* Ca3Ni8In (R3m), at 20 GPa: r²SCAN unit-cell edge length a 4.764 Å, lattice parameter c 23.46 Å, volumetric mass density 7.611 g/cc, mean nearest-neighbour distance 2.500 Å, shortest Ni nearest-neighbour distance 2.349 Å, largest Ni–ligand distance in the first coordination shell 2.416 Å
* TcF6 (R-3): r²SCAN+D3(BJ) volumetric mass density 3.739 g/cc, mean nearest-neighbour distance 1.825 Å, unit-cell edge length a 4.910 Å, lattice parameter c 13.52 Å, average distance from the Tc site to its 6 nearest neighbors 1.825 Å; vs experimental value: TcF6 (cubic, Im-3m): density = 3 g/cm³ (298 K)
* Au5Cu3 (I4mm): SCAN+rVV10 DOS near E_F (about ±0.2 eV) 0.268 states/eV per atom
* Tm3PbB (Pm-3m): r²SCAN DOS near E_F (about ±0.2 eV) 2.113 states/eV per atom, spin polarization around the Fermi energy -84.30 %, max. atomic spin moment m_s 1.705 μB
* Nb3MoAl2C2 (P3m1): HSE06 bulk modulus B 195 GPa
* delta-GaSe (P6_3mc), [1-100] axis strained uniaxially by -1.2%: HSE06+D3 calculated band gap E_g 2.0 eV; vs experimental value: GaSe (P63mc): band gap = 3.5 eV (film, 1 layer, 77 K, scanning tunnelling spectroscopy)
* YInCl6 (C2/c): r²SCAN+D3(BJ) (remark: doubtful) harmonic average of the effective mass of holes over crystal directions 2.058 m_0
* chalcopyrite MgSiAs2 (I-42d), -4.5% equibiaxial strain in (100): HLE17 onset energy of strong light absorption (abs. coeff. 10/μm) 2.614 eV, optical reflectance for 589 nm light 28.88 %, n at 589 nm 3.323, extinction coefficient at 589 nm 0.022, n at 193 nm 1.766, extinction coefficient at 193 nm 2.359
* TaNiTe5 (Cmcm): r²SCAN (remark: doubtful: it includes the strain energy of another functional's geometry) formation energy from the elements -0.3 eV atom⁻¹
* MgHgCdS3 (P3m1): LDA formation energy from the elements -0.8 eV atom⁻¹
* Rb2CaF2I2 (I4/mmm): PBEsol+D3(BJ) harmonic average of the effective mass of holes over crystal directions 0.926 m_0
* UPt5Al2 (I4/mmm): HISS DOS near E_F (about ±0.2 eV) 0.169 states/eV per atom, spin polarization around the Fermi energy -0.97 %, max. atomic spin moment m_s 1.863 μB
* La6SiC2I6 (C2/m): r²SCAN+D3(BJ) calculated band gap E_g 0.6 eV
* Ni8Zn (I4/mmm), [110] axis strained uniaxially by +2%: PET-OMat-S (machine-learned potential) average volume per atom 11 Å³ per atom
* TlTaF8 (Amm2): GW (G0W0@r²SCAN) calculated band gap E_g 4.0 eV
* PbAs (C2/m), [001] axis strained uniaxially by -3%: r²SCAN+rVV10 unit-cell edge length a 16.65 Å, lattice constant b 4.334 Å, lattice parameter c 9.921 Å, volumetric mass density 7.926 g/cc, mean nearest-neighbour distance 2.611 Å, shortest As nearest-neighbour distance 2.423 Å
* HgPb2ZnSeTe3 (Pmm2): PET-OMat-S (machine-learned potential) average volume per atom 39 Å³ per atom
* Ba2IrRhNb2F2 (P-4m2): r²SCAN average volume per atom 25 Å³ per atom
* Y2Pt3PdZn2 (P3m1): PET-OMAD-S (machine-learned potential) formation energy from the elements -0.9 eV atom⁻¹
* CaGa2Te4 (P-42m): LDA (remark: doubtful: it includes the strain energy of another functional's geometry) formation energy from the elements -0.5 eV atom⁻¹
* In5AlP4Bi2 (P3m1): PBEsol formation energy from the elements -0.1 eV atom⁻¹
* CuZnHgBSe4 (I-4), [100] axis strained uniaxially by +0.5%: LC-ωPBE calculated E_g (direct) 5.797 eV
* Nb2Co2GeGa (Pmc2_1): MACE-MPA-0 (machine-learned potential) bulk modulus B 183 GPa
* Ba4CuAuSb2 (P4/mmm): HSE06 average volume per atom 35 Å³ per atom
* Ir8Fe (I4/mmm): PBEsol bulk modulus B 355 GPa
* LiAgIn2Se4 (I-4), -1% equibiaxial strain in (100): HSE06 lattice parameter c 11.67 Å, volumetric mass density 5.054 g/cc, mean nearest-neighbour distance 2.581 Å, shortest In nearest-neighbour distance 2.593 Å, largest In–ligand distance in the first coordination shell 2.597 Å, relative change in the (100) interplanar spacing 1.287 %
* Al2TaNbO8 (Cm), -1% equibiaxial strain in (100): revTPSS harmonic average of the effective mass of holes over crystal directions 2.809 m_0
* AlB3P4 (R3m): r²SCAN formation energy from the elements -0.3 eV atom⁻¹
* Sc4AlC2Pb (P-6m2): HSE06 (remark: without LO-TO splitting) highest Γ-point phonon frequency 570 cm⁻¹
* Hg5ZnS2Te4 (P3m1), +1% uniaxial strain along [1-100]: PBEsol average volume per atom 30 Å³ per atom
* HgCu8 (I4/mmm): GFN1-xTB (tight binding) (remark: without LO-TO splitting) highest Γ-point phonon frequency 146 cm⁻¹
* Si3C2Sn (P3m1), +1.5% (0001) biaxial strain, out-of-plane dimension fixed: LDA DOS near E_F (about ±0.4 eV) 0.119 states/eV per atom